Computed values

rSCAN run on trigonal Rb₂SnF₆ (rubidium hexafluorostannate) in P3̄m1 finished: computed band gap E_g = 6.41 eV
MACE-MPA-0+D3(BJ) (machine-learned potential) run on Ga4Al4N7P in Cm finished: atomic volume = 12.0 Å3/atom
PET-OMAD-S (machine-learned potential) run on monoclinic Hf₃TaTi₂N₆ in C2/m finished: modulus of rigidity (Hill average) = 148.6 GPa, Young's modulus (Voigt–Reuss–Hill average) = 378.7 GPa, VRH Poisson's ratio = 0.274, longitudinal wave velocity of the polycrystalline aggregate = 6.386 km s⁻¹, transverse wave speed c_T in a polycrystalline solid = 3.561 km s⁻¹, Debye temperature from elastic constants = 537.6 K
MACE-MPA-0 (machine-learned potential) run on HfZrGe2N4 in Pmm2 (remark: without LO-TO splitting) finished: highest phonon wavenumber at q = 0 (without LO–TO splitting) = 476 1/cm
MACE-MPA-0+D3(BJ) (machine-learned potential) run on monoclinic In₃AlSb₂As₂ in C2, +1.6% biaxial strain parallel to (100) finished: atomic volume = 30.2 Å3/atom
PBE run on tetragonal Ca₂HfZrO₆ in P4/mmm finished: cell parameter a = 4.125 Å, unit cell dimension c = 8.251 Å, ρ_calc = 5.274 g/cc, average nearest-neighbor distance = 2.230 Å
PBEsol run on tetragonal Fe₂Co₃Ni₃ in P4mm, uniaxial strain ε = +1% along [001] finished: magnetic moment per atom = 1.49 μB per atom
PBEsol run on LuNbO4 in P21 finished: atomic volume = 11.5 Å3/atom
HSE06+D3(BJ) run on trigonal BaSrCdAs₂ in P3m1, fixed BaSrZnAs₂ cell finished: computed minimum vertical band gap = 0.662 eV
r2SCAN run on monoclinic HfTiO₄ (hafnium titanate) in Pc (remark: doubtful: it includes the strain energy of another functional's geometry) finished: heat of formation = -3.63 eV/atom [measured: HfTiO4 (orthorhombic alpha-PbO2 type, disordered, Pbcn): formation enthalpy = -2034 kJ/mol (powder, 298 K, oxide-melt solution calorimetry with tabulated oxide enthalpies)]
PET-OMat-S (machine-learned potential) run on cubic MnGa₄ in Im3̄m finished: atomic volume = 17.7 Å3/atom
LDA run on rhombohedral Ga₄C₃ in R3̄m (remark: doubtful: it includes the strain energy of another functional's geometry) finished: heat of formation = 0.53 eV/atom
PBEsol+U run on tetragonal HfSnO₄ in P4̄m2 finished: computed band gap E_g = 1.86 eV
LDA run on γ2-CoZn₁₃ finished: computed band gap E_g = 0.00 eV
PBE run on rhombohedral Mn₂CoPdSb₂ in R3m finished: magnetic moment per atom = 1.20 μB per atom
PBEsol run on ZrTiN2 in P4/mmm, -0.5% uniaxial strain along [001] finished: cell parameter a = 3.118 Å, unit cell dimension c = 4.373 Å, ρ_calc = 6.527 g/cc, average nearest-neighbor distance = 2.187 Å, shortest Ti–neighbor distance in the first coordination shell = 2.187 Å, maximum first-shell bond length around titanium = 2.205 Å